Task: estimate the WC result for silver thioaluminate (P3m1) (-1.5% (0001) biaxial strain).
Answer: calculated smallest direct gap 1.743 eV
Experimentally, unstrained AgAlS2 (I-42d) has a band gap of 3.19 eV (single crystal, 300 K, thermoreflectance).

Task: estimate the PBEsol result for BiLaNi (P6_3/mmc) (remark: without LO-TO splitting).
Answer: ω_max(Γ) 192 cm⁻¹

Task: estimate the r2SCAN result for AlCuIr2 (P4mm).
Answer: volume per atom 13 Å^3/atom

Task: estimate the PET-MAD-S 1.6 (machine-learned potential) result for In3Ru2Ta3 (P-62m).
Answer: min. optical phonon freq. at Γ (imag. as negative) 61.78 cm⁻¹